| formula | space group | functional | frequency of the most intense Raman mode above 50 cm⁻¹ calculated with HSE06 [cm^-1] | HSE06 differential Raman cross section per unit volume of the most intense peak above 50 cm⁻¹ [10⁻⁹ per cm and steradian] | total Raman scattering efficiency above 50 cm⁻¹ (HSE06, LO modes excluded) [10⁻⁹ per cm and steradian] | strongest-peak-to-total Raman area ratio A_peak/A_total (HSE06) [%] | highest Γ-point phonon frequency without LO–TO splitting (HSE06) [cm^-1] | observed |
|---|---|---|---|---|---|---|---|---|
| MgV2O6 (magnesium metavanadate) | P-3 | HSE06 hybrid DFT | 848 | 1312.7 | 3018.7 | 43 | 887 | MgV2O6 (monoclinic brannerite-type, C2/m): highest zone-centre phonon 922 cm⁻¹ (powder, 300 K, Raman) |